Calculated properties

[GGA-PBEsol] Al4SbAs3 (#215), Sn substituting for Sb, site fraction 1/4: theoretical widest gap in the density of states around EF = 0.417 eV, theoretical energy gap between occupied and unoccupied states = 0.000 eV
[GGA-PBE] MgZn3O4 (#38): theoretical widest gap in the density of states around EF = 1.237 eV, theoretical energy gap between occupied and unoccupied states = 1.237 eV; vs observed: MgZn3O4 (alloy, P63mc): band gap 3.83 eV (film, optical absorption)
[HSE] CaCl2-type titanium dioxide (#58), -1.5% biaxial strain in the (100) plane: theoretical widest gap in the density of states around EF = 3.355 eV, theoretical energy gap between occupied and unoccupied states = 3.355 eV; vs observed: unstrained TiO2 (phase not stated): band gap 3.0 eV (298 K)
[HSE06+D3(BJ)] NaNbO3 (R3c): theoretical widest gap in the density of states around EF = 4.236 eV, theoretical energy gap between occupied and unoccupied states = 4.236 eV; vs observed: NaNbO3 (Pbcm): band gap 3.48 eV
[HSE06+D3(BJ)] InGaP2 (#156): theoretical widest gap in the density of states around EF = 1.596 eV, theoretical energy gap between occupied and unoccupied states = 1.596 eV; vs observed: Ga0.5In0.5P (alloy, F-43m): band gap 1.9 eV (298 K, direct, random alloy (disordered Ga/In))
[HSE06@PBE] Mo4Se3Te5 (#8): theoretical widest gap in the density of states around EF = 1.053 eV, theoretical energy gap between occupied and unoccupied states = 1.053 eV
[PBE+D3(BJ)] zinc-blende cadmium telluride (#216), Au substituting for Cd, site fraction 1/16: theoretical widest gap in the density of states around EF = 0.571 eV, theoretical energy gap between occupied and unoccupied states = 0.000 eV; vs observed: undoped CdTe (F-43m): band gap 1.47 eV (300 K)
[PBE0] Cs4LiFeBr8 (#123), neutral Cs vacancy defect, calculated in a cell of 28 atoms (remark: doubtful: the result may have an error that comes from the set-up or the analysis): theoretical widest gap in the density of states around EF = 1.133 eV
[LDA] tetragonal germanium dioxide, B substituting for Ge, site fraction 1/8: theoretical widest gap in the density of states around EF = 2.243 eV, theoretical energy gap between occupied and unoccupied states = 0.000 eV; vs observed: undoped GeO2 (rutile, P42/mnm): band gap 4.6 eV (single crystal, spectroscopic ellipsometry)
[HSE06@PBE] NaNbS2 (#194): theoretical widest gap in the density of states around EF = 1.018 eV, theoretical energy gap between occupied and unoccupied states = 1.018 eV
[HSE06@PBE] GeSiN2O (#8): theoretical widest gap in the density of states around EF = 5.144 eV, theoretical energy gap between occupied and unoccupied states = 5.144 eV
[B3LYP] InGaN2 (#156), Hg substituting for In, site fraction 1/9: theoretical widest gap in the density of states around EF = 0.663 eV, theoretical energy gap between occupied and unoccupied states = 0.000 eV, total magnetization of the cell = 0.998 μB, highest spin moment of any atom = 0.180 μB; vs observed: In0.5Ga0.5N (alloy, wurtzite, P63mc): band gap 1.75 eV (film, 295 K, optical absorption)
[GGA-PBE] 6H-zinc sulfide (#186), Al substituting for Zn (site 3 of 3), site fraction 1/18: theoretical widest gap in the density of states around EF = 1.792 eV, theoretical energy gap between occupied and unoccupied states = 0.000 eV; vs observed: undoped ZnS (6H, P63mc): band gap 3.84 eV
[r2SCANh] CdBe3SSe3 (R3m): theoretical widest gap in the density of states around EF = 3.597 eV, theoretical energy gap between occupied and unoccupied states = 3.597 eV
[HSE] InGa2AlO6 (R3), Cd substituting for Al, 1 in 4: theoretical widest gap in the density of states around EF = 3.309 eV, theoretical energy gap between occupied and unoccupied states = 0.000 eV, total magnetization of the cell = 1 μB, highest spin moment of any atom = 0.144 μB
[r2SCAN0+D4] MgCdZn2O4 (Amm2), Ag substituting for Cd, 25% Ag (remark: doubtful): theoretical widest gap in the density of states around EF = 2.308 eV